DFT results

- Ca13Al14 (C2/m): DFT-r2SCAN bulk modulus 43 GPa
- MnFe6Co (P4/mmm): DFT-r2SCAN density 7.90 g/cm3, decomposition energy (negative if stable) 56 meV per atom, E_coh 4.51 eV per atom, total density of states (TDOS) at E_F 0.65 per eV per atom
- dipotassium molybdate (C2/m, no. 12), (100) surface plane: r2SCAN+rVV10 surface energy γ 0.4 J/m2
- TiNb₃O₆ (R-3, no. 148): DFT-HSE06 theoretical energy gap 1.4 eV
- Sc₅Te₄Se₄ (P2/m, no. 10), (001) surface plane: r2SCAN+rVV10 surface energy γ 0.1 J/m2
- RbOsO₄ (Pbcn, no. 60): r2SCAN+rVV10 formation energy per atom -1.4 eV per atom
- RhAuSn3 (R3m): DFT-r2SCAN formation energy per atom -0.2 eV per atom
- FeNi₃Si₈ (Pm-3m, no. 221): DFT-r2SCAN bulk modulus 183 GPa
- sulphur dioxide (Aea2, no. 41): DFT-r2SCAN cell volume per atom 18 Å³/atom; vs lab value: volume = 18.45 Å³/atom (143 K, diffraction)
- Th2CdZnAs2N2 (R-3m), (0001) surface, against: TiO2: r2SCAN+rVV10 depth of the valence band maximum below the vacuum level in semilocal DFT 4.76 eV, depth of the conduction band minimum below the vacuum level in semilocal DFT 3.99 eV
- Cr₈Se₁₃ (C2/m, no. 12), (100) surface plane, slab: large: RPBE (remark: relaxed again to an a axis 7% longer than its try's) H adsorption energy (RPBE) -0.18 eV, *OH adsorption energy ΔE from RPBE 0.95 eV, DFT-RPBE adsorption energy of atomic hydrogen minus that of OH -1.14 eV
- HfTa2O7 (Ima2): DFT-r2SCAN net magnetic moment μ 0.0 Bohr magnetons per atom
- FeCoP (F-43m, no. 216), (210) surface plane: DFT-r2SCAN surface energy γ 1.9 J/m2
- Mo₂SiB₂ (I-4m2, no. 119): DFT-r2SCAN density 7.52 g/cm3, decomposition energy (negative if stable) 102 meV per atom, E_coh 6.05 eV per atom, total density of states (TDOS) at E_F 0.46 per eV per atom
- PtP₄F₁₂ (I-43m, no. 217), (210) surface plane: r2SCAN+rVV10 surface energy γ 0.1 J/m2
- Na₃Ir₄O₁₂ (P1, no. 1): DFT-r2SCAN largest site-resolved magnetic moment 0.61 μ_B, saturation magnetic polarisation J_s 0.00 T, lowest energy among non-FM spin configurations, referenced to FM -19.6 meV per magnetic atom
- TlCu₆Pd₂₅S₁₄ (Cm, no. 8), (001) surface plane: RPBE H adsorption energy (RPBE) -0.08 eV
- zinc aluminum telluride (I-4, no. 82): DFT-r2SCAN formation energy per atom -0.6 eV per atom
- CaFeSiO₅ (C2/c, no. 15): DFT-HSE06 theoretical energy gap 1.4 eV
- full-Heusler Fe₂VAl: DFT-r2SCAN cell volume per atom 11 Å³/atom
- chalcopyrite Ga₀.₅Al₀.₅P: the study of doping limits (r2SCAN, against HSE06's band edges) n-type Fermi-level pinning position below the conduction band edge -0.53 eV, Fermi-level limit for hole doping, measured upward from the top of the valence band -0.28 eV, max(n-type doping limit below CBM, p-type doping limit above VBM) -0.28 eV
- Ca₂Pd₆Si (R-3m, no. 166): DFT (LDA) cell volume per atom 16 Å³/atom
- patronite vanadium tetrasulfide: r2SCAN+rVV10 formation energy per atom -0.7 eV per atom
- boron trioxide (Cmcm, no. 63): G₀W₀@r2SCAN lowest direct r2SCAN+G0W0 bandgap 9.57 eV, G₀W₀/r²SCAN gap difference E_g(direct) − E_g(fundamental) 0.21 eV